DFT results

In experiments on unstrained LaCuOSe (P4/nmm), the band gap is 2.8 eV (powder, diffuse reflectance absorption edge). Calculations on LaCuOSe (P4/nmm) (-1% equibiaxial strain in (110)) with PBEsol0 yield a calculated bandgap of 3.3 eV.
With DFT (r2SCAN), we obtain for Cs4Si3Se3 (Fmm2) (on the lattice of Cs4Si3Te3) a DOS near EF (about ±0.2 eV) of 0.305 states/eV per atom.